{"compound": "alpha-bismuth triborate", "space_group": "C2", "method": "LAK", "atomic volume [A^3/atom]": 11, "expt.": "volume 11.13 Å³/atom (diffraction)"}
{"compound": "Co6Al2C", "space_group": "P4/mmm", "method": "PBE", "atomic volume [A^3/atom]": 11}
{"compound": "YAl2InN4", "space_group": "I-4m2", "method": "PBEsol", "atomic volume [A^3/atom]": 11}
{"compound": "ordered Ga0.5In0.5N", "space_group": "R-3m", "method": "RPBE", "atomic volume [A^3/atom]": 12}
{"compound": "NiZnAl2", "space_group": "P21/m", "method": "PBE", "atomic volume [A^3/atom]": 14}
{"compound": "Ag2PdBr4", "space_group": "P4/mmm", "method": "RPBE", "atomic volume [A^3/atom]": 30}
{"compound": "Cs2BaGeI6", "space_group": "P4/mmm", "system": "under 1.5 GPa", "method": "PET-OMat-S+D3(BJ) (machine-learned potential)", "atomic volume [A^3/atom]": 47}
{"compound": "ordered Mg0.5Zn0.5O", "space_group": "Pmc21", "method": "r2SCAN+D3(BJ)", "atomic volume [A^3/atom]": 12}
{"compound": "fcc silver", "system": "under 4 GPa", "method": "TPSS", "atomic volume [A^3/atom]": 17, "expt.": "Ag (Fm-3m) at ambient pressure: volume 17.05 Å³/atom (293 K, diffraction)"}
{"compound": "ordered PbS0.8Se0.2", "space_group": "C2/m", "method": "PBE", "atomic volume [A^3/atom]": 28}
{"compound": "Pd3TeSe5", "space_group": "P3m1", "method": "PBE+D3(BJ)", "atomic volume [A^3/atom]": 20}
{"compound": "Cd7S2Se5", "space_group": "Immm", "system": "29% unlike-species pairs, Immm ordering", "method": "PET-MAD-S 1.6 (machine-learned potential)", "atomic volume [A^3/atom]": 22}